Computed values

r2SCAN+rVV10 gives the (100) surface of AgAl(AsO4)F in Pnna (remark: perhaps lowered by a distortion) an E_surf of 1.0 J/m^2. r2SCAN meta-GGA gives LaAsO in P21/m a shear modulus G of 35 GPa and a tensile modulus of 91 GPa. r2SCAN+rVV10 predicts that cubic AcCu2In in Fm-3m, no. 225 has a net magnetization of 0.0 μB per atom. r2SCAN+U gives orthorhombic LaVO2F in Pnma, no. 62 a V/N of 13 Å3/atom. r2SCAN+rVV10 gives DyTcB2 in Pnma a formation energy of -0.6 eV/atom. HSE06+D3 predicts that tetragonal Ag2BeGeTe4 in I-4, no. 82 has a calculated E_g^dir of 1.37 eV, a calculated density of 6.18 g/cm³ and a signed distance to the hull of all other phases (positive above) of 19 meV atom⁻¹. r2SCAN+U gives orthorhombic RbFeO2 in P212121, no. 19 a highest magnetic moment on any atom of 3.67 μB, a spontaneous magnetization of 0.00 T and a magnetic energy difference ΔE = E_other − E_FM (lowest-energy other order) of -327 meV per magnetic atom. When RbFeO2 (Pbca) is measured, the ordered moment is 3.925 μB (for Fe, neutron powder diffraction). r2SCAN+rVV10 gives CdTe in P42/mnm a V/N of 36 Å3/atom. In the lab, CdTe (F-43m) shows a volume of 34.01 Å³/atom (diffraction). r2SCAN+rVV10 predicts that rhombohedral CaGd2ThAs4 in R-3m, no. 166 has a calculated density of 6.98 g/cm³ and a signed distance to the hull of all other phases (positive above) of 55 meV atom⁻¹. r2SCAN+rVV10 gives rhombohedral GaBi3 in R-3m, no. 166 a net magnetization of 0.0 μB per atom. r2SCAN meta-GGA predicts that tetragonal Mg5Cd2Ga(211) surface in I4/mcm, no. 140 has an E_surf of 0.7 J/m^2. r2SCAN+rVV10 predicts that rhombohedral PbPoS3 in R3c, no. 161 has a V/N of 28 Å3/atom.